Computed values

| crystal | space group | case | experimental value | theory | remark | result |
|---|---|---|---|---|---|---|
| Rh6YLaB2 | #123 | Ir-on-Rh substitution (Ir_Rh) (site 3 of 3), 16.7% Ir substitution | - | LDA | doubtful | N(E) within ~0.4 eV of EF 0.514 states/eV per atom |
| ReMoS4 | #8 | atomically thin sheet, 1 monolayer | - | PBE | - | work function φ 4.47 eV |
| Sn3Ge3SeS2Te3 | #8 | (010) face, 12.4 Å thick film | - | PBE | - | E_vac − E_CBM 3.97 eV |
| Sn | #225 | (110) face, 8.5 Å thick film | - | PBE | - | N(E) within ~0.2 eV of EF 0.649 states/eV per atom |
| B1 YN | - | - | volume 14.50 Å³/atom (diffraction) | PBEsol | - | V/N 14.3 A^3/atom |
| Si2GeO6 | #5 | neutral Cu interstitial (Cu_i), 54-atom supercell, referenced to the pure elements | - | PBEsol | doubtful: it includes the strain energy of another functional's geometry | energy of formation 3.94 eV |
| Pb2TiBeCa | #129 | (100) face, 4.5 Å thick film | - | PBE | - | γ_surf 0.68 J m-2 |
| thortveitite (Sc2Si2O7) | C2/m | In substituting for Sc, 1 in 6 | - | PBEsol | - | calculated maximum gap around the Fermi energy 3.980 eV; calculated energy gap between occupied and unoccupied states 3.980 eV |
| In2SeS | #8 | atomically thin sheet, 2 monolayers | - | r²SCAN+rVV10 | - | calculated smallest direct gap 1.694 eV |
| LaLiSb2 | #129 | Ba-on-La substitution (Ba_La), site fraction 1/8 | - | RPBE | doubtful: it includes the strain energy of another functional's geometry | ΔE_sub 0.86 eV |
| CsCl-type RuSi | #221 | neutral vacant Si site (Va_Si), 32 atoms/cell | - | PBEsol | - | N(E) within ~0.4 eV of EF 0.278 states/eV per atom |
| WMoS4 | Pmmn | sheet, 1 layer | bulk WMoS4 (alloy, P63/mmc): smallest direct gap 1.85 eV (photoluminescence) | PBE+D3(BJ) | - | calculated smallest direct gap 1.794 eV |
| RbNa3Mg4F12 | Im-3m | - | - | SevenNet-0 (machine-learned potential) | - | V/N 12.8 A^3/atom |
| Cs2BrCl | P4/mmm | - | - | r2SCAN | - | mean high-frequency relative permittivity 2.779; isotropically averaged refractive index n(λ → ∞) 1.667; optical anisotropy Δn (ne − no) 0.002 |
| double perovskite InNaCs2Cl6 | - | (110) face, 7.4 Å thick film | - | r2SCAN | - | average nearest-neighbor distance 2.742 Å; film thickness measured between the outermost atomic centers 7.020 Å; shortest interatomic distance 2.428 Å |
| WN | #164 | - | - | PBE | - | N(E) within ~0.4 eV of EF 0.416 states/eV per atom |
| Co4Mo5TiSi6 | #38 | - | - | r2SCAN | - | calculated bandgap energy 0.00 eV |
| eta-AuSn4 | Ccce | (001) surface, 9.8 Å film | - | PBE | - | N(E) within ~0.2 eV of EF 0.473 states/eV per atom |
| SiC | #160 | Ga-on-Si substitution (Ga_Si), biaxial ε∥ = -1% on (111), doping level 1/16 | - | MS2 | doubtful: it includes the strain energy of another functional's geometry | ΔE_sub 2.87 eV |
| vacancy-ordered double perovskite PtCs2Cl6 | - | - | - | PBEsol | - | CBM effective mass 0.83 mₑ |
| PtSSe | - | sheet | - | PBE | doubtful | E_vac − E_CBM 4.78 eV |
| monoclinic NaOH | P21/m | (010) surface, 8.4 Å film | - | r2SCAN | - | E_vac − E_CBM 1.19 eV |
| ZnMgSe2 | #166 | neutral vacant Zn site (Va_Zn), 28 atoms/cell | - | r2SCAN | - | average outward displacement of the defect's nearest neighbors 0.110 Å; maximum atomic displacement in the host lattice 0.112 Å |
| perovskite MnCaO3 | #62 | (100) face, 5.3 Å thick film | - | LDA | not the ground state | E_vac − E_CBM 4.51 eV |
| alpha-quartz SiO2 | #154 | (0001) face, 7.3 Å thick film | - | r2SCAN | - | average nearest-neighbor distance 1.577 Å; film thickness measured between the outermost atomic centers 6.480 Å; shortest interatomic distance 1.513 Å |
| AlGaN2 | - | thin (11-20)-oriented layer, thickness: approx. 8 Å | - | HSE06@PBE | - | ionisation energy 6.57 eV |
| NbS2Cl2 | #12 | - | band gap 1.89 eV (single crystal, 298 K, indirect, optical absorption) | HSE06 | doubtful: the step to a band edge, which was taken from another method's bands, may not hold here | calculated bandgap energy 2.31 eV |
| HgZn2Sn3P6 | P-4m2 | Ga substituting for Sn (site 2 of 2), 1 in 6 | - | HSE03 | - | calculated maximum gap around the Fermi energy 0.630 eV; calculated energy gap between occupied and unoccupied states 0.000 eV |
| Mg2AsI | #160 | (11-20) face, 11.0 Å thick film | - | PBE+D3(BJ) | - | ionisation energy 5.05 eV |
| RuW | #187 | neutral Ru-on-W antisite (Ru_W), Ru-rich environment, 36 atoms per supercell | - | r2SCAN | - | energy of formation -0.48 eV |
| GaInO3 | R3 | - | GaInO3 (P63/mmc): volume 11.42 Å³/atom (diffraction) | PBEsol | - | V/N 11.6 A^3/atom |
| SnPb3O4 | #6 | - | - | LDA | - | calculated smallest direct gap 1.475 eV |